Simulation summary

Task: estimate the r²SCAN result for CaSrGe in #62.
Answer: volume 30.5 Å³ per atom
In experiments on it, the volume is 30.77 Å³/atom (diffraction).

Task: estimate the HSE06 result for NaLaO2 in R-3m.
Answer: theoretical least direct gap 5.85 eV

Q: What does r2SCAN+rVV10 give for AlMg$_{2}$SbTe$_{2}$ in #44?
A: The volume is 32.0 Å³ per atom.

Task: estimate the r²SCAN result for InAlN2 in Pna21.
Answer: density 5.54 g/cm³, energy above competing phases 13 meV/atom and cohesive energy 4.74 eV/atom